First-principles data

[BEEF-vdW] L12 scandium trialuminide: G (polycrystalline average) = 73.1 GPa, isotropic Young's modulus = 173 GPa, ν_iso = 0.181, C11 = 186 GPa, C12 = 42.1 GPa, C13 = 42.1 GPa [experiment: shear modulus 68 GPa (L1_2, 298 K), Young's modulus 166 GPa (295 K), Poisson's ratio 0.22 (L1_2, 298 K)]
[rev-vdW-DF2] rock-salt lanthanum monosulphide (space group Fm-3m): G (polycrystalline average) = 41.3 GPa, isotropic Young's modulus = 107 GPa, ν_iso = 0.292, C11 = 211 GPa, C12 = 23.0 GPa, C13 = 23.0 GPa
[DFT-PBEsol] chromous fluoride (space group P21/c): atomic volume = 13.0 Å³ per atom [experiment: volume 12.96 Å³/atom (diffraction)]
[RPBE] magnesium metaniobate (space group Pbcn): lattice parameter along the a axis = 14.460 Å, b-axis length = 5.867 Å, unit cell dimension c = 5.106 Å [experiment: a = 14.188, b = 5.7, c = 5.033 Å (diffraction, on the paper's own axes)]
[r²SCAN+rVV10] K2Mo3O10 (space group C2/c): calculated band gap = 3.71 eV
[hybrid DFT (HSE06)] BiSeI (space group Pnma), on the r2SCAN+rVV10 structure: calculated band gap = 2.16 eV [experiment: optical gap 1.28 eV (optical absorption)]
[SCAN] scheelite-type calcium molybdenum oxide (remark: without LO-TO splitting): highest optical phonon frequency at Γ = 897 cm⁻¹ [experiment: highest zone-centre phonon 877 cm⁻¹ (Raman spectroscopy)]
[PET-OMATPES (a learned potential that was trained on r²SCAN), at its own relaxed structure and not DFT's] tetragonal Heusler Rh2FeSn: heat of formation = -0.37 eV atom⁻¹
[hybrid DFT (HSE06)] CsAg5Te3 (space group P42/mnm): calculated E_g^dir = 0.73 eV
[BLYP] stibnite diantimony trisulfide (space group Pnma) (remark: it relaxed far from the starting structure; of the electrons alone, at long wavelengths): real part of the refractive index = 2.74, double refraction = 1.21 [experiment: refractive index 4.46 (stibnite, at 589.3 nm, 293 K), size of the birefringence 0.75 (stibnite, single crystal, at 589 nm, difference of two measured principal indices)]
[HSE06+D3] beta-plumbous fluoride (remark: without LO-TO splitting): highest optical phonon frequency at Γ = 252 cm⁻¹ [experiment: highest zone-centre phonon 257 cm⁻¹ (300 K, Raman scattering)]
[r²SCANh] β-manganous sulfide: atomic volume = 21.8 Å³ per atom [experiment: volume 21.95 Å³/atom (diffraction)]
[BEEF-vdW] NaCaB5O6(OH)6·5H2O (space group P-1): C33 = 52.5 GPa, C44 = 14.8 GPa, C66 = 6.6 GPa
[HSE06+D3] monoclinic disilver telluride: atomic volume = 21.5 Å³ per atom [experiment: volume 22.61 Å³/atom (diffraction)]
[vdW-DF3-opt2] dicalcium cuprate (space group Immm): G (polycrystalline average) = 67.9 GPa, isotropic Young's modulus = 172 GPa, ν_iso = 0.264, C11 = 186 GPa, C12 = 36.1 GPa, C13 = 48.9 GPa
[PBE0] Heusler Ni2HfAl: net spin moment = 0.00 Bohr magnetons per atom